1. LiMg2Hg (Fm-3m, No. 225): PBE V/N 19.5 A^3/atom
2. TiSnS4 (P-3m1, No. 164): LDA (remark: doubtful: the gap is so narrow that the bands may be inverted) m_h* (harmonic average over directions) 0.728 m₀
3. ordered ZrBr1.5Cl2.5 (P1, No. 1), (001) biaxial strain, ε = -1%: PBE+D3(BJ) cell length a 6.246 Å, lattice constant b 6.427 Å, lattice parameter c 7.684 Å, density 3.403 g/cm3, ⟨d_NN⟩ 2.441 Å, min. Zr–1NN distance 2.328 Å
4. CuAu-ordered InGaSb2 (P-4m2): PBEsol V/N 31.5 A^3/atom
5. SrRuS3 (Imma, No. 74): MACE-MPA-0 (machine-learned potential) (remark: doubtful: it relaxed to a cell whose proportions differ from the given one's by over 8%) lowest Γ-point phonon frequency excluding acoustic modes (imaginary reported as negative) -119.5 cm⁻¹
6. HfSnSSe3 (P3m1, No. 156): r2SCAN+rVV10 V/N 24.9 A^3/atom
7. TiAsCl (P3m1, No. 156), (0001) biaxial strain, ε = +1%: optB88-vdW strain energy 1.570 meV per atom, direction-averaged in-plane stress σ_ip (positive for tension) 1.127 GPa
8. BaLa2MnO5 (I4/mcm, No. 140): r²SCAN total magnetic moment per atom 0.00 Bohr magnetons per atom
9. Cs2TlGaI3F3 (R3m, No. 160): WC computed band gap 1.16 eV
10. CrNb3S6 (P6_322, No. 182), (10-10) biaxial strain, ε = +1%: PBEsol (remark: doubtful) total magnetic moment per atom 0.30 Bohr magnetons per atom [experiment: unstrained CrNb3S6 (hexagonal Nb3CoS6 type, P6322): saturation moment per atom = 0.32 μB (single crystal, 2 K, SQUID magnetometry)]
11. Ge5C3 (P-43m, No. 215), +2% axial strain along [001] at fixed cross-section: PBE lowest Γ-point phonon frequency excluding acoustic modes (imaginary reported as negative) 136.0 cm⁻¹
12. cubic CsPbBr3 (Pm-3m): r²SCAN V/N 41.8 A^3/atom [experiment: volume = 40.45 Å³/atom (diffraction)]
13. Sr4Bi3 (I-43d, No. 220), +1.2% [111] uniaxial strain: PET-MAD-S 1.6 (machine-learned potential) V/N 37.4 A^3/atom [experiment: unstrained Sr4Bi3 (I-43d): volume = 36.81 Å³/atom (diffraction)]
14. Ba3ZrSn2O9 (P-3m1): PBE K_0 140 GPa
15. β-GaSe (P6_3/mmc, No. 194): rVV10 computed minimum direct band gap 0.688 eV [experiment: smallest direct gap = 1.97 eV (powder, diffuse reflectance)]
16. ordered Cs0.75Rb1.25O (R3m, No. 160): RPBE (remark: without LO-TO splitting) highest optical phonon frequency at Γ 279 cm⁻¹